At the DFT (PBEsol) level, MnPt3Ni4 (space group P4/mmm, No. 123) (remark: not the ground state) shows an a of 2.685 Å, a unit-cell edge length c of 13.91 Å, a ρ_calc of 14.49 g/cm3, an average nearest-neighbour interatomic distance of 2.553 Å, a minimum first-shell distance around Pt of 2.596 Å and a maximum distance from Pt to its first-shell neighbors of 2.685 Å.
According to r2SCAN meta-GGA, Cu2SnTe3 (space group Cc, No. 9) (-1% uniaxial strain along [001]) has an a of 7.494 Å, a lattice parameter b of 13.02 Å, a unit-cell edge length c of 7.440 Å, a ρ_calc of 6.083 g/cm3, an average nearest-neighbour interatomic distance of 2.603 Å and a minimum first-shell distance around Te of 2.560 Å. In experiments on unstrained Cu2SnTe3 (cubic, F-43m), the density is 6.29 g/cm³ (X-ray density from lattice parameters).
According to r2SCAN meta-GGA, Fe3Ir (space group P63/mmc, No. 194) (-1.5% biaxial strain in the (0001) plane) has an a of 4.989 Å, a unit-cell edge length c of 4.007 Å, a ρ_calc of 13.83 g/cm3, an average nearest-neighbour interatomic distance of 2.418 Å, a minimum first-shell distance around Ir of 2.495 Å and a maximum distance from Ir to its first-shell neighbors of 2.502 Å.
At the r2SCAN+D3(BJ) level, HfZr2S3Se3 (space group R3, No. 146) (-1.5% uniaxial strain along [11-20]) shows an a of 6.420 Å, a unit-cell edge length c of 18.11 Å, a ρ_calc of 5.400 g/cm3, an average nearest-neighbour interatomic distance of 2.577 Å, a minimum first-shell distance around Se of 2.652 Å and a maximum distance from Se to its first-shell neighbors of 2.692 Å.
According to HSE06 hybrid DFT, Ba2Sr4N3H3 (space group C2/m, No. 12) (+1% biaxial strain in the (010) plane) has an a of 6.612 Å, a lattice parameter b of 11.33 Å, a unit-cell edge length c of 6.738 Å, a ρ_calc of 4.409 g/cm3, an average nearest-neighbour interatomic distance of 2.636 Å and a minimum first-shell distance around N of 2.550 Å.
At the r2SCAN meta-GGA level, TaMo7 (space group Immm, No. 71) shows an a of 3.167 Å, a lattice parameter b of 4.478 Å, a unit-cell edge length c of 17.93 Å, a ρ_calc of 11.14 g/cm3 and an average nearest-neighbour interatomic distance of 2.719 Å.
According to r2SCAN meta-GGA, Mg4Pt2Ag (space group R-3m, No. 166) (-2.4% biaxial strain in the (0001) plane) has an a of 4.403 Å, a unit-cell edge length c of 21.91 Å, a ρ_calc of 8.060 g/cm3, an average nearest-neighbour interatomic distance of 2.663 Å, a minimum first-shell distance around Mg of 2.619 Å and a maximum distance from Mg to its first-shell neighbors of 3.369 Å.
At the DFT (PBEsol) level, HgS (space group R3m, No. 160) shows an a of 4.165 Å, a unit-cell edge length c of 61.19 Å, a ρ_calc of 7.565 g/cm3 and an average nearest-neighbour interatomic distance of 2.549 Å. In the lab, HgS (cinnabar, P3121) shows a density of 8.12 g/cm³ (293 K).
According to r2SCAN meta-GGA, CrNbF6 (space group P4/mmm, No. 123) (spins ferromagnetic) has an a of 4.005 Å, a unit-cell edge length c of 7.929 Å, a ρ_calc of 3.380 g/cm3 and an average nearest-neighbour interatomic distance of 1.980 Å.
At the r2SCAN+rVV10 level, MgTeMoO6 (space group P21212, No. 18) (+2% biaxial strain in the (001) plane) shows an a of 5.118 Å, a lattice parameter b of 5.353 Å, a unit-cell edge length c of 8.700 Å, a ρ_calc of 4.791 g/cm3, an average nearest-neighbour interatomic distance of 1.850 Å and a minimum first-shell distance around Mo of 1.712 Å. As measured, MgTeMoO6 (P21212) has a = 5.038, b = 5.269, c = 8.899 Å (296 K, diffraction, on the paper's own axes).
At the r2SCAN meta-GGA level, Bi3NbO7 (space group C2221) (+2.4% biaxial strain in the (010) plane) shows an a of 8.074 Å, a lattice parameter b of 10.69 Å, a unit-cell edge length c of 7.797 Å, a ρ_calc of 8.212 g/cm3, an average nearest-neighbour interatomic distance of 2.135 Å and a minimum first-shell distance around O of 1.901 Å.
At the HSE06 hybrid DFT level, ZnAl2O4 spinel (space group Fd-3m) shows an a of 8.089 Å, a ρ_calc of 4.602 g/cm3, an average nearest-neighbour interatomic distance of 1.918 Å, a minimum first-shell distance around O of 1.913 Å and a maximum distance from O to its first-shell neighbors of 1.953 Å. Measurements on it find a = 8.085 Å (gahnite, spinel, 299 K, X-ray diffraction) and a density of 4.55 g/cm³ (gahnite, specific gravity of mineral).